Calculated properties

At the rSCAN level, Rb₄HI₂Cl [Cmmm, #65] (remark: doubtful: it includes the strain energy of another functional's geometry) shows an alloy formation enthalpy from the Cmmm parent compounds Rb₄HCl₃ and Rb₄HI₃ of 39.59 meV atom⁻¹. According to DFT-PBEsol, Mo₅Al [Cmmm, #65] has a density of electronic states g(E) within roughly 0.2 eV on either side of the Fermi level of 0.940 states/eV per atom, a G_VRH of 84.68 GPa, an E_VRH of 227.7 GPa, an intraband plasma frequency ωp (isotropic average) of 5.127 eV, a ρ × λ (directional average) of 7.942 10⁻¹⁶ Ω m² and a Voigt-Reuss-Hill Poisson ratio ν_VRH of 0.344. According to r2SCAN+rVV10, Pd₅AgTe [P4/mmm, #123] has a volume per atom of 17.0 Å3/atom. According to DFT (LDA), MgHf2B6 [P6/mmm] has a formation energy of -0.75 eV/atom. According to r2SCAN+rVV10, HgCd3STe3 [R3m] has a volume per atom of 32.1 Å3/atom. According to OFR2, In₄Bi [P3̄m1, #164] has a density of electronic states g(E) within roughly 0.2 eV on either side of the Fermi level of 0.433 states/eV per atom. At the hybrid DFT (HSE06) level, MgY₃O [Pmmm, #47] shows a θD from elastic constants of 338.5 K. At the MACE-MPA-0 (machine-learned potential) level, AlRu₂B₂ [P4/mbm, #127] (remark: doubtful: it relaxed to a cell whose proportions differ from the given one's by over 8%) shows a lowest optical-branch frequency at the BZ center (negative for an imaginary mode) of 52.55 cm^-1. According to DFT-PBEsol, BeCd₃S₂Se₂ [R3m, #160] (fixed BeZn₃S₂Se₂ cell) has a lowest optical-branch frequency at the BZ center (negative for an imaginary mode) of -42.01 cm^-1, an average ε∞ of 6.788 and a n∞ (orientational average) of 2.606. At the DFT (r2SCAN) level, BaIn₂Ga₂ [I4/mmm, #139] (under biaxial strain of +2.4% in the (110) plane) (remark: without LO-TO splitting) shows a top zone-centre optical mode of 189 cm^-1. At the rev-vdW-DF2 level, HfZrSe₃Te [P3m1, #156] (-2.25% uniaxial strain parallel to [11̄00]) shows a volume per atom of 26.4 Å3/atom. At the DFT (r2SCAN) level, NaS [R3m] shows a volume per atom of 22.3 Å3/atom. When NaS (R-3m) is measured, the volume is 26.23 Å³/atom (diffraction). According to DFT-PBEsol, ordered NbW₀.₅Mo₀.₅ [F4̄3m, #216] has a density of electronic states g(E) within roughly 0.2 eV on either side of the Fermi level of 0.614 states/eV per atom and an average band velocity magnitude at EF of 7.824 10⁵ m/s. At the hybrid DFT (HSE06) level, RuAl5 [P-62m] shows a volume per atom of 14.7 Å3/atom. According to GW (G0W0 from r2SCAN), MgScAlO₄ [R3m, #160] has a calculated minimum direct band gap of 6.638 eV. According to PET-MAD-S 1.6 (machine-learned potential), Sn₂Ge₃S₂Te₃ [Cm, #8] (uniaxial strain ∥ [100]: +1%, transverse dimensions constant) (remark: without LO-TO splitting) has a top zone-centre optical mode of 258 cm^-1. At the HISS level, KNdSe2 [R-3m] shows a volume per atom of 31.0 Å3/atom. According to hybrid DFT (HSE06), CdAg [R3̄m, #166] (remark: doubtful) has an average band velocity magnitude at EF of 14.41 10⁵ m/s. According to SevenNet-l3i5 (machine-learned potential), BaHg2 [Imma] has a volume per atom of 33.7 Å3/atom. According to WC, ordered WSi₀.₅Ge₁.₅ [Amm2, #38] has a formation energy of -0.10 eV/atom. At the DFT-PBEsol level, Nb₂Ag [Fmmm, #69] shows a polycrystalline shear wave velocity of 2.487 km/s and a θD from elastic constants of 322.6 K. At the MACE-MPA-0 (machine-learned potential) level, Sc₂RhPt [P4/mmm, #123] shows a volume per atom of 17.3 Å3/atom. At the DFT (r2SCAN) level, AlB2-type TiB₂ shows a density of electronic states g(E) within roughly 0.4 eV on either side of the Fermi level of 0.135 states/eV per atom, an intraband plasma frequency ωp (isotropic average) of 3.709 eV, an in-plane Drude plasma frequency of 3.800 eV, a ρ × λ (directional average) of 22.80 10⁻¹⁶ Ω m², an ab-plane ρ × λ of 20.97 10⁻¹⁶ Ω m² and a ρλ figure of merit for c-axis transport of 27.63 10⁻¹⁶ Ω m². According to Tersoff (force field), Si₃C [P4̄m2, #115] (remark: doubtful: it relaxed to a cell whose proportions differ from the given one's by over 8%) has a volume per atom of 14.2 Å3/atom. At the DFT-PBEsol level, Cs₂Al₂Se₃S [Pm, #6] shows a static dielectric constant of 7.8. At the DFT-PBEsol level, ordered Ti₂Mg₀.₂₅Cd₀.₇₅ [C2/m, #12] shows a G_VRH of 36.96 GPa, an E_VRH of 98.21 GPa, a highest zone-center phonon frequency of the computed cell of 294.5 cm^-1, an alloy formation enthalpy from the I4/mmm parent compounds Ti₂Mg and Ti₂Cd of -10.73 meV atom⁻¹, a Voigt-Reuss-Hill Poisson ratio ν_VRH of 0.329 and a longitudinal wave velocity of the polycrystalline aggregate of 4.987 km/s. According to hybrid DFT (HSE06), FrYTe₂ [P6₃/mmc, #194] (fixed FrScTe₂ cell) has a calculated minimum direct band gap of 2.220 eV. According to rVV10, InBiCl₆ [P312, #149] has a calculated band-gap energy of 2.83 eV. According to PBEsol+D3, BaSrAl₄S₄Se₄ [C222, #21] (at 6 gigapascals) has a calculated band-gap energy of 3.06 eV. At the DFT-PBEsol level, Hf₂Ti₂C₃ [I4/mmm, #139] shows a formation energy of -0.79 eV/atom. According to DFT (r2SCAN), rock-salt TiC [Fm-3m] (+1.5% uniaxial strain along [110]) has a density of electronic states g(E) within roughly 0.2 eV on either side of the Fermi level of 0.130 states/eV per atom, a strain energy Es of 3.031 meV atom⁻¹ and a uniaxial stress (+ tensile, − compressive) of 6.580 GPa. At the DFT (LDA) level, Y₃Ni₂Au [P4/mmm, #123] shows a density of electronic states g(E) within roughly 0.2 eV on either side of the Fermi level of 0.734 states/eV per atom.